CoPt2Cu3 (Pmmm, #47) by EAM (force field) => volume 12.3 Å³/atom
MgCo2BiO6 (R3, #146), -1% equibiaxial strain in (0001) by r2SCAN => volume 10.0 Å³/atom
CuAgB2Se4 (I-4, #82), +0.5% equibiaxial strain in (001) by PBEsol => volume 17.7 Å³/atom
SnSSe (Pmc21) by r2SCAN+D3(BJ) => volume 24.7 Å³/atom
PdCoAuIn (Pmmm) by PET-OMat-S (machine-learned potential) => volume 16.1 Å³/atom
cyclohexaselenium (Se), at 1.5 gigapascals by r2SCAN+D3(BJ) => volume 25.1 Å³/atom [lab value: Se (R-3) at ambient pressure: volume = 27.51 Å³/atom (diffraction)]
C13H10N4S5 (C2, #5), at 0.5 gigapascals by PET-OMat-S+D3(BJ) (machine-learned potential) => volume 11.6 Å³/atom
Ti2Mo2Ru (I4/mmm), +1.2% uniaxial strain along [100] by PBEsol => volume 14.9 Å³/atom
beta-InSe (P63/mmc), at 2 GPa by rev-vdW-DF2 => volume 28.2 Å³/atom
Cu6Hf2TaAs6 (P-31m), +1.5% biaxial strain in the (11-20) plane by optPBE-vdW => volume 17.6 Å³/atom
Cd6S5Te (C2, #5) by PET-OMat-S+D3(BJ) (machine-learned potential) => volume 26.6 Å³/atom
W2VSe6 (Cm, #8) by rev-vdW-DF2 => volume 20.2 Å³/atom